| Crystal | Space group | System | Theory | Remark | Result | lab value |
|---|---|---|---|---|---|---|
| ordered CuGaSe1.5Te0.5 | C2, no. 5 | applied [100]–[010] shear of +1.2% | HSE06 | - | mean distance to the nearest neighbour 2.455 Å; shortest distance from Ga to its first shell of neighbours 2.432 Å; longest distance from Ga to its first shell of neighbours 2.604 Å | - |
| ordered GaP0.2As0.4Sb0.4 | R3m, no. 160 | - | PET-MAD-S 1.6 (machine-learned potential) | - | lowest optical phonon at the zone centre (negative if imaginary) 38.54 cm⁻¹; mean lattice thermal conductivity at 300 K 19.15 W/(m K); lattice thermal conductivity across the c axis at 300 K 21.85 W/(m K); mean lattice thermal conductivity at 300 K with a single isotope of each element 19.54 W/(m K) | - |
| AlGaInSb3 | Pmm2, no. 25 | - | PET-OMat-S (machine-learned potential) | - | elastic Debye temperature 227.3 K | - |
| Sn2Ge2S3Se | Cm | -1% biaxial strain in the (001) plane | LDA | - | volume 22 Å³/atom | - |
| HfSe2I2 | C2/m, no. 12 | - | r2SCAN+D3(BJ)-ATM | - | formation energy -1.1 eV/atom | - |
| GaIn5As2Sb4 | C2, no. 5 | biaxially strained by +4.5% in the (001) plane | PBEsol | - | lowest optical phonon at the zone centre (negative if imaginary) 41.54 cm⁻¹ | - |
| ZnCu2Hf | P4/mmm, no. 123 | - | r2SCAN | - | density of states within about 0.2 eV of the Fermi level 0.767 states/eV per atom; Drude plasma energy (mean over directions) 6.095 eV; Drude plasma energy (in the basal plane) 5.555 eV; Drude plasma energy (along c) 7.052 eV; resistivity times mean free path, ρλ (mean over directions) 7.544 10⁻¹⁶ Ω m²; resistivity times mean free path, ρλ (in the basal plane) 8.709 10⁻¹⁶ Ω m² | - |
| Ta2NbWGe2Si6 | I4mm | - | HSEsol | - | density of states within about 0.4 eV of the Fermi level 0.219 states/eV per atom | - |
| ordered MgIn0.5Ga1.5O4 | R-3m, no. 166 | - | r2SCAN | without LO-TO splitting | highest zone-center phonon 672 cm-1 | - |
| WTaGe2Si2 | Amm2 | - | PBEsol | without LO-TO splitting | highest zone-center phonon 355 cm-1 | - |
| rutile MoO2 | P42/mnm, no. 136 | - | r2SCAN | - | density of states within about 0.2 eV of the Fermi level 0.207 states/eV per atom; spin polarisation near the Fermi level 100 %; largest spin moment on one atom 1.365 μB | - |
| SrCd2Br6 | P-62m, no. 189 | - | LAK | doubtful: it includes the strain energy of another functional's geometry | formation energy -1.5 eV/atom | - |
| SrPt3In2 | P6/mmm | - | PBEsol | - | formation energy -0.6 eV/atom | - |
| BaZrN2 | P4/nmm | at 4 GPa | BLYP | doubtful | static dielectric constant 31 | - |
| HgBe4S5 | I-4m2 | -3% uniaxial strain along [110] | r2SCAN | - | energy relative to the unstrained cell 4.308 meV/atom; uniaxial stress, positive in tension -2.740 GPa | - |
| fluorite-type Sn2Pt | - | - | PBEsol | - | bulk modulus 109 GPa | - |
| Mn2YSi2 | Fmmm, no. 69 | - | r2SCAN+rVV10 | - | magnetic moment 0.9 μB/atom | - |
| rutile-type RuO2 | - | - | GFN1-xTB (tight binding) | - | volume 11 Å³/atom | volume 10.45 Å³/atom (diffraction) |
| Sr3MgN | Pm-3m | - | SOGGA | - | volume 30 Å³/atom | - |
| Al2Mg2Te4Se | P-3m1, no. 164 | under uniaxial strain of -0.5% in the [1-100] direction | vdW-DF2 | - | volume 31 Å³/atom | - |
| GaRbSbH | P3m1, no. 156 | - | PBEsol | - | lowest optical phonon at the zone centre (negative if imaginary) 72.79 cm⁻¹ | - |
| Zr5TiC3 | R3, no. 146 | - | PBEsol | - | density of states within about 0.2 eV of the Fermi level 0.719 states/eV per atom; shear modulus (Hill average) 53.70 GPa; Young's modulus (Hill average) 140.3 GPa; elastic constant C11 290.3 GPa; elastic constant C12 54.58 GPa; elastic constant C13 48.53 GPa | - |
| YLaO3 | P3m1, no. 156 | biaxially strained by -1.5% in the (0001) plane | BLYP | - | calculated band gap 4.2 eV | - |
| ScTe | P63/mmc, no. 194 | - | PET-OMat-S (machine-learned potential) | - | volume 26 Å³/atom | volume 24.71 Å³/atom (293 K, diffraction) |
| TiTe2 | R-3m, no. 166 | - | rVV10 | without LO-TO splitting | highest zone-center phonon 246 cm-1 | - |
| BiGa2Rh4Nb4Sb | I-4, no. 82 | - | PBEsol | - | volume 19 Å³/atom | - |
| SnLiCsBr4Cl2 | C2, no. 5 | ε_biax = -3% in the (001) plane, all other strains zero | HSE06 | without LO-TO splitting | highest zone-center phonon 305 cm-1 | - |
| scheelite-type AgIO4 | - | - | PBEsol | - | volume 14 Å³/atom | volume 14.51 Å³/atom (diffraction) |
| Cd3BeSe2Te2 | Pmm2, no. 25 | - | HSE12s | - | calculated smallest direct gap 1.564 eV | - |
| Ru2VSi | Fm-3m, no. 225 | P = 5 GPa | LDA | not the ground state | lowest optical phonon at the zone centre (negative if imaginary) 236.9 cm⁻¹ | - |
| GaInLu3N5 | Imm2, no. 44 | - | LDA | doubtful: it includes the strain energy of another functional's geometry | formation energy -1.3 eV/atom | - |
| CuTiB | Cmcm, no. 63 | biaxially strained by -0.75% in the (001) plane | MACE-MPA-0 (machine-learned potential) | without LO-TO splitting | highest zone-center phonon 718 cm-1 | - |